HfSiS (P4/nmm): theory against experiment

Lattice constant a: expt.: 3.52 Å (tetragonal PbFCl type) | calculated: PBE 3.526 Å; r²SCAN 3.518 Å; PBE+D3(BJ) 3.497 Å; PBEsol 3.502 Å
Lattice constant c: expt.: 8 Å (tetragonal PbFCl type) | calculated: PBE 8.1 Å; r²SCAN 8.026 Å; PBEsol 7.92 Å; PBE+D3(BJ) 7.932 Å